{"compound": "BeAl2Te4", "space_group": "I-4", "system": "neutral Xe interstitial, 35-atom cell", "method": "DSH", "computed widest gap near the Fermi level [eV]": 1.683, "computed gap between filled and empty levels [eV]": 1.683}
{"compound": "tetragonal AgZnPO4", "space_group": "I-4", "system": "Si_{P} defect, 1 in 5", "method": "r2SCANh", "computed widest gap near the Fermi level [eV]": 2.732, "computed gap between filled and empty levels [eV]": 0.352, "net spin moment of the cell [μB]": 1, "largest spin moment on one atom [μB]": 0.130}
{"compound": "InSnTe", "system": "Sb_{Sn} defect in a sheet, 1 in 8", "method": "TPSS", "computed widest gap near the Fermi level [eV]": 0.487, "computed gap between filled and empty levels [eV]": 0.000}
{"compound": "spinel CdIn2O4", "system": "Bi_{In} defect, 1 in 8", "method": "r2SCAN meta-GGA", "computed widest gap near the Fermi level [eV]": 0.892, "computed gap between filled and empty levels [eV]": 0.892}
{"compound": "orthorhombic CrSCl", "space_group": "Pmmn", "system": "neutral Cu_{i} defect, 24-atom cell", "method": "sX-LDA", "computed widest gap near the Fermi level [eV]": 0.440, "computed gap between filled and empty levels [eV]": 0.000, "net spin moment of the cell [μB]": 25, "largest spin moment on one atom [μB]": 3.604}
{"compound": "monoclinic BiBO3", "space_group": "P21/c", "system": "Sb_{Bi} defect, 1 in 8", "method": "HSE06 hybrid DFT", "computed widest gap near the Fermi level [eV]": 4.385, "computed gap between filled and empty levels [eV]": 4.385}
{"compound": "hexagonal Mo3VS6Se2", "space_group": "P-6m2", "method": "HSE06 hybrid DFT", "computed widest gap near the Fermi level [eV]": 0.806, "computed gap between filled and empty levels [eV]": 0.806, "largest spin moment on one atom [μB]": 1.179}
{"compound": "paraguanajuatite (Bi2Se3)", "system": "Sc_{Bi} defect, 12.5% Sc", "experiment": "undoped Bi2Se3 (tetradymite, R-3m): band gap = 0.27 eV (298 K)", "method": "DD-r2SCANH+SOC", "computed widest gap near the Fermi level [eV]": 0.631, "computed gap between filled and empty levels [eV]": 0.631}
{"compound": "monoclinic As2Se3", "space_group": "C2/m", "system": "Nb_{As} defect (3-fold site), 1 in 12", "experiment": "undoped As2Se3 (amorphous): optical gap = 1.8 eV (bulk glass)", "method": "OFR2", "remark": "doubtful: the moment doesn't fit the electron count, so bands are partly filled on this k-mesh", "computed widest gap near the Fermi level [eV]": 0.505, "computed gap between filled and empty levels [eV]": 0.000}
{"compound": "cuprite Cu2O", "system": "Re_{Cu} defect, 1 in 16", "experiment": "undoped Cu2O (cuprite, Pn-3m): band gap = 2.15 eV (time-resolved two-photon photoemission)", "method": "HSE06 hybrid DFT", "computed widest gap near the Fermi level [eV]": 1.161, "computed gap between filled and empty levels [eV]": 1.161}
{"compound": "rhombohedral La2YLuO6", "space_group": "R3", "method": "RS-DDH", "computed widest gap near the Fermi level [eV]": 6.100, "computed gap between filled and empty levels [eV]": 6.100}
{"compound": "tetragonal PbTiO3", "system": "C_{O} defect (1-fold site), 1 in 18", "method": "HSE06 hybrid DFT", "computed widest gap near the Fermi level [eV]": 1.393, "computed gap between filled and empty levels [eV]": 1.393, "net spin moment of the cell [μB]": 2, "largest spin moment on one atom [μB]": 0.913}
{"compound": "rhombohedral Zn3Al2S5Se", "space_group": "R3", "system": "neutral Se_{S} defect (site 1 of 3), 33-atom cell", "method": "r2SCAN meta-GGA", "computed widest gap near the Fermi level [eV]": 2.958, "computed gap between filled and empty levels [eV]": 2.958}
{"compound": "stannite Cu2HgSiTe4", "space_group": "I-42m", "method": "r2SCAN+D3(BJ)", "computed widest gap near the Fermi level [eV]": 0.311, "computed gap between filled and empty levels [eV]": 0.311}
{"compound": "tetragonal K3PdH5", "space_group": "P4/mbm", "system": "neutral V_{Pd} defect, 36-atom cell", "method": "GGA-PBEsol", "computed widest gap near the Fermi level [eV]": 2.314, "computed gap between filled and empty levels [eV]": 0.220}
{"compound": "HfZr3O8", "space_group": "Cm", "method": "HSE06 hybrid DFT", "computed widest gap near the Fermi level [eV]": 5.670, "computed gap between filled and empty levels [eV]": 5.670}
{"compound": "triclinic MgS2O7", "space_group": "P-1", "method": "N12-SX", "computed widest gap near the Fermi level [eV]": 8.229, "computed gap between filled and empty levels [eV]": 8.229}
{"compound": "trigonal SnGeSeTe", "space_group": "P3m1", "system": "Cl_{Se} defect (site 2 of 3), 1 in 9", "method": "r2SCAN meta-GGA", "computed widest gap near the Fermi level [eV]": 0.459, "computed gap between filled and empty levels [eV]": 0.000}
{"compound": "orthorhombic Ca2CoCuN2", "space_group": "Pmmm", "system": "neutral V_{Co} defect, 24-atom cell", "method": "r2SCAN meta-GGA", "remark": "doubtful", "computed widest gap near the Fermi level [eV]": 0.291, "computed gap between filled and empty levels [eV]": 0.119}
{"compound": "ReO3-type WO3", "experiment": "WO3 (P21/c): band gap = 2.6 eV", "method": "revTPSS", "computed widest gap near the Fermi level [eV]": 0.536, "computed gap between filled and empty levels [eV]": 0.536}
{"compound": "monoclinic InCrGaF6", "space_group": "C2", "system": "neutral V_{F} defect (site 1 of 3), 27-atom cell", "method": "HSE06 hybrid DFT", "computed widest gap near the Fermi level [eV]": 2.460, "computed gap between filled and empty levels [eV]": 2.460, "net spin moment of the cell [μB]": 11, "largest spin moment on one atom [μB]": 3.355}
{"compound": "orthorhombic Ga7PAs4Sb2", "space_group": "Imm2", "method": "r2SCAN meta-GGA", "computed widest gap near the Fermi level [eV]": 0.538, "computed gap between filled and empty levels [eV]": 0.538}
{"compound": "In3AlN4", "space_group": "Pmn21", "method": "DD-r2SCANH", "computed widest gap near the Fermi level [eV]": 1.596, "computed gap between filled and empty levels [eV]": 1.596}
{"compound": "monoclinic LiCrP2O7", "space_group": "P21", "system": "neutral V_{Li} defect, 44-atom cell", "method": "DD-RSH-CAM", "computed widest gap near the Fermi level [eV]": 5.767, "computed gap between filled and empty levels [eV]": 2.346, "net spin moment of the cell [μB]": 11, "largest spin moment on one atom [μB]": 2.650}
{"compound": "monoclinic Hf3SnSe8", "space_group": "P2/m", "system": "neutral Sn_{Se} defect (site 2 of 3), 24-atom cell", "method": "HSE06+D3(BJ)", "computed widest gap near the Fermi level [eV]": 0.731, "computed gap between filled and empty levels [eV]": 0.731}
{"compound": "LaSb5O12", "space_group": "R-3m", "system": "Sc substituting for La, 1 in 4", "method": "GGA-PBEsol", "computed widest gap near the Fermi level [eV]": 3.066, "computed gap between filled and empty levels [eV]": 3.066}
{"compound": "rhombohedral YLu2ScO6", "space_group": "R3", "method": "HSE06 hybrid DFT", "computed widest gap near the Fermi level [eV]": 6.193, "computed gap between filled and empty levels [eV]": 6.193}
{"compound": "monoclinic NaScAs2O7", "space_group": "C2", "system": "neutral V_{As} defect, 33-atom cell", "method": "RS-DDH", "computed widest gap near the Fermi level [eV]": 4.351, "computed gap between filled and empty levels [eV]": 4.351, "net spin moment of the cell [μB]": 1, "largest spin moment on one atom [μB]": 0.381}
{"compound": "orthorhombic Cd3Zn2S4Te", "space_group": "Imm2", "system": "neutral V_{Cd} defect (site 3 of 3), 30-atom cell", "method": "TASK", "computed widest gap near the Fermi level [eV]": 2.534, "computed gap between filled and empty levels [eV]": 0.000}
{"compound": "Ga2Al2NP3", "space_group": "P3m1", "method": "HISS", "computed widest gap near the Fermi level [eV]": 1.427, "computed gap between filled and empty levels [eV]": 1.427}
{"compound": "orthorhombic Mg2GeO4", "space_group": "Fddd", "system": "neutral V_{Ge} defect, 28-atom cell", "experiment": "Mg2GeO4 (spinel, Fd-3m): optical gap = 5.1 eV (film, spectroscopic ellipsometry)", "method": "HSE06 hybrid DFT", "computed widest gap near the Fermi level [eV]": 1.534, "computed gap between filled and empty levels [eV]": 0.401, "net spin moment of the cell [μB]": 4, "largest spin moment on one atom [μB]": 0.932}
{"compound": "rhombohedral IrTe6Br3", "space_group": "R-3c", "system": "Co_{Ir} defect, 1 in 4", "method": "vdW-DF", "computed widest gap near the Fermi level [eV]": 1.144, "computed gap between filled and empty levels [eV]": 1.144}